Formation energy: theory against experiment

CaSn (Cmcm). Calculations give -0.75 eV/atom with r²SCAN, -0.65 eV/atom with PBE, -0.754 eV/atom with LDA, -0.704 eV/atom with PET-OMAD-S (machine-learned potential), -0.662 eV/atom with optB88-vdW, -0.737 eV/atom with WC, -0.706 eV/atom with PBEsol and -0.764 eV/atom with PET-MAD-S 1.6 (machine-learned potential). In the lab it is -38 kcal/mol, or -0.824 eV/atom (formation enthalpy, 298 K).

Mg2Ga5 (I4/mmm). Calculations give -0.138 eV/atom with r²SCAN and -0.12 eV/atom with PBE. In the lab it is -69.3 kJ/mol, or -0.1026 eV/atom (formation enthalpy, referred to solid Mg and solid Ga).

LaNi (Cmcm). Calculations give -0.33 eV/atom with RPBE, -0.305 eV/atom with HSE06, -0.286 eV/atom with PBEsol, -0.264 eV/atom with r²SCAN, -0.301 eV/atom with PBE0, -0.291 eV/atom with LDA, -0.324 eV/atom with PBE and -0.267 eV/atom with r2SCANh. Measurements give -49.6 kJ/mol, or -0.257 eV/atom (formation enthalpy, 298 K, high temperature calorimetry).

cubic BaZrO3 (Pm-3m). Calculations give -3.381 eV/atom with PBEsol, -3.289 eV/atom with PBE, -3.666 eV/atom with r2SCAN+rVV10, -3.381 eV/atom with MACE-MPA-0 (machine-learned potential), -3.68 eV/atom with LDA, -3.593 eV/atom with B3LYP, -3.347 eV/atom with BEEF-vdW, with its ensemble's spread and -3.33 eV/atom with RPBE. In the lab it is -1779.5 kJ/mol, or -3.6886 eV/atom (formation enthalpy, 298 K), -1780 kJ/mol, or -3.689 eV/atom (formation enthalpy, 298 K, Barin's thermochemical tables), -423.2 kcal/mol, or -3.67 eV/atom (formation enthalpy, 298 K) and -1769 kJ/mol, or -3.6669 eV/atom (formation enthalpy, cubic, 298 K).

rock-salt VC (Fm-3m). Calculations give -0.569 eV/atom with HSE06, -0.534 eV/atom with r²SCAN, -0.45 eV/atom with MACE-MPA-0 (machine-learned potential), -0.471 eV/atom with RPA@r2SCAN, -0.529 eV/atom with PBEsol, -0.519 eV/atom with SCAN, -0.497 eV/atom with PBE and -0.534 eV/atom with LDA. Experiment gives -24.1 kcal/mol, or -0.523 eV/atom (formation enthalpy, cubic face-centered), -100.9 kJ/mol, or -0.5229 eV/atom (formation enthalpy, NaCl type) and -105.1 kJ/mol, or -0.5446 eV/atom (formation enthalpy, B1, 298 K).

RbIO2F2 (Pca21). Calculations give -1.596 eV/atom with r2SCAN+rVV10, -1.565 eV/atom with PBEsol, -1.59 eV/atom with r²SCAN, -1.533 eV/atom with SevenNet-0 (machine-learned potential) and -1.449 eV/atom with HSE06. Experiment gives -875.3 kJ/mol, or -1.512 eV/atom (formation enthalpy, 298 K, solution calorimetry).

chalcopyrite-type ZnSiP2. Calculations give -0.403 eV/atom with r2SCAN+SOC, -0.337 eV/atom with PBE, -0.403 eV/atom with r²SCAN, -0.289 eV/atom with revPBE+D3, -0.391 eV/atom with HSE06, -0.397 eV/atom with PBE0, -0.318 eV/atom with PBEsol and -0.335 eV/atom with LDA. In the lab it is -123.9 kJ/mol, or -0.321 eV/atom (formation enthalpy).

TlCu2Te2 (I4/mmm). Calculations give -0.123 eV/atom with PBEsol, -0.184 eV/atom with r2SCAN+rVV10, -0.217 eV/atom with HSEsol, -0.197 eV/atom with r²SCAN and -0.181 eV/atom with MACE-MPA-0 (machine-learned potential). Experiment gives -92.1 kJ/mol, or -0.191 eV per atom (formation enthalpy, at 298 K, by electromotive force measurements).